crystal & space group & case & expt. & functional & remark & result \\
\hline
ZrBe8Sn7As12P4 & P1 & (-121) surface & - & DFT-r2SCAN & - & surface energy per unit area 0.90 J m⁻² \\
Ba2ZrO3 & Immm & (101) surface & - & r2SCAN+rVV10 & - & vacuum work function 2.55 eV \\
Zr$_{2}$Y$_{2}$N$_{3}$ & C2/m & - & - & DFT-r2SCAN & - & equilibrium crystal shape (ECS) elongation 1.18; flatness of the Wulff construction 1; fractional area of the dominant set of symmetry-equivalent faces on the Wulff polyhedron 67.2 %; area-averaged γ of the equilibrium crystal shape (ECS) 1.40 J m⁻²; nanoparticle formation energy (size 5 nm) -1.477 eV per atom; Wulff crystal sphericity 0.83 \\
ZrTi2 & P6/mmm & (11-20) surface & - & DFT-r2SCAN & - & vacuum work function 4.14 eV \\
Hg2Cd2ZnTe5 & I-4m2 & (118) surface & - & DFT-r2SCAN & - & surface energy per unit area 0.26 J m⁻² \\
GaSb24As7S48 & Cm & - & - & r2SCAN+D4 & - & net spin moment 0.00 μB per atom \\
PrPdSb2 & P4/nmm & (103) surface & - & DFT-r2SCAN & - & surface energy per unit area 0.80 J m⁻² \\
Zr$_{5}$Sb$_{3}$P & P6$_{3}$/mcm & (11-20) face & - & DFT-r2SCAN & - & vacuum work function 3.97 eV \\
KPO$_{3}$ & Pnma & - & KPO3 (phase not stated): density = 2.392 g/cm³ & DFT-r2SCAN & - & D$_{calc}$ 2.43 g/cc; energy relative to competing phases 13 meV/atom; E$_{coh}$ 4.99 eV per atom \\
Zn$_{2}$CuGd & Cmcm & - & - & r2SCAN+rVV10 & - & net spin moment 1.88 μB per atom \\
MgAg$_{26}$F$_{27}$ & Fm-3m & (100) face & - & DFT-r2SCAN & - & surface energy per unit area 0.36 J m⁻² \\
PtMg$_{2}$Sc & Cmcm & (010) face & - & DFT-r2SCAN & - & surface energy per unit area 0.95 J m⁻² \\
TlAu$_{2}$Pd$_{8}$ & C2/m & (010) face & - & DFT-r2SCAN & - & surface energy per unit area 1.48 J m⁻² \\
Al$_{3}$GaLa & I4mm & - & - & DFT-r2SCAN & - & rms Fermi velocity 6.61 10⁵ m/s; plasma frequency for light polarized along a 4.74 eV; plasma frequency along the b axis 4.74 eV; plasma frequency along the c axis 5.68 eV \\
HfTi2Ge & Cmcm & (001) surface & - & DFT-PBEsol & - & surface energy per unit area 2.29 J m⁻² \\
Cu$_{2}$Ba$_{3}$O$_{5}$ & Immm & - & - & DFT-r2SCAN & - & D$_{calc}$ 6.33 g/cc; energy relative to competing phases 26 meV/atom; E$_{coh}$ 4.84 eV per atom \\
LaNbGe3 & P63/mmc & (0001) surface & - & r2SCAN+rVV10 & - & vacuum work function 3.45 eV \\
CaZn$_{7}$O$_{16}$ & R-3 & - & - & r2SCANh & - & calculated band gap E$_{g}$ 4.12 eV \\
Mo$_{12}$ScGd$_{7}$O$_{48}$ & Cm & - & - & DFT-HSE06 & - & calculated band gap including spin-orbit coupling 4.93 eV \\
NaSb & P2$_{1}$/c & - & formation enthalpy = -64 kJ/mol (298 K, thermochemical tables) & r2SCAN+rVV10 & - & ΔH$_{f}$ -0.44 eV per atom \\
La3Al5O12 & Ia-3d & interstitial Se & - & the study of a defect (r2SCAN, against HSE06's band edges) & - & defect formation energy at mid-gap under the most favorable growth conditions 5.41 eV; ΔE$_{f}$ of the interstitial (E$_{F}$ at mid-gap, μ of the pure element) 5.41 eV \\
Al$_{5}$FeMn$_{4}$ & P4/m & - & - & DFT-r2SCAN & - & maximum atomic magnetic moment μ$_{max}$ 3.15 Bohr magnetons; spontaneous magnetization 0.00 T; magnitude of the spin polarisation of the Fermi-level density of states 0.00 %; E(lowest non-FM order) − E(FM) -50 meV per magnetic atom \\
layered monoclinic GeS$_{2}$ & - & In substitutional on Ge & - & the study of a defect (r2SCAN+rVV10, against HSE06's band edges, with one trapped carrier's self-interaction removed) & - & defect formation energy at mid-gap under the most favorable growth conditions 0.78 eV \\
Hf$_{2}$CN & R-3m & (10-14) face & - & r2SCAN+rVV10 & - & surface energy per unit area 2.04 J m⁻² \\
InAg$_{6}$Sb & Pmm2 & compare: mixture & - & BEEF-vdW against the same mixture relaxed again & - & ΔE vs. competing-phase mixture (BEEF-vdW) 30 meV/atom \\
Cu4Zn3Ga2 & R-3m & - & - & DFT-r2SCAN & - & ΔH$_{f}$ -0.10 eV per atom \\
Cu$_{3}$Pd$_{2}$La$_{3}$ & Cmcm & (010) face & - & RPBE & - & O adsorption energy (RPBE) -2.11 eV; RPBE-calculated adsorption energy E$_{ads}$ for OOH 1.84 eV; E$_{ads}$(O) − E$_{ads}$(OOH) (RPBE) -3.95 eV \\
stannite-type SnMgCu$_{2}$Se$_{4}$ & - & - & - & the study of doping limits (r2SCAN+rVV10, against HSE06's band edges) & - & p-type pinning energy relative to the VBM 0.12 eV; n-type doping limit below the CBM 0.36 eV; doping limit (lesser of n-type and p-type) 0.12 eV \\
Re$_{4}$InC$_{14}$O$_{14}$I$_{3}$ & P-1 & (1-12) face & - & r2SCAN+rVV10 & perhaps lowered by a distortion & surface energy per unit area 0.07 J m⁻² \\
PbCaK$_{2}$O$_{4}$ & P2/c & - & - & DFT-HSE06 & - & calculated band gap E$_{g}$ 2.88 eV \\
OsSrRa$_{2}$O$_{6}$ & Fm-3m & - & - & DFT-r2SCAN & - & equilibrium crystal shape (ECS) elongation 1.01; flatness of the Wulff construction 1.05; fractional area of the dominant set of symmetry-equivalent faces on the Wulff polyhedron 14 %; area-averaged γ of the equilibrium crystal shape (ECS) 0.937 J m⁻²; nanoparticle formation energy (size 5 nm) -2.284 eV per atom; Wulff crystal sphericity 0.95 \\
Ag3BiTe4 & C2/m & (401) surface & - & r2SCAN+rVV10 & perhaps lowered by a distortion & surface energy per unit area 0.38 J m⁻² \\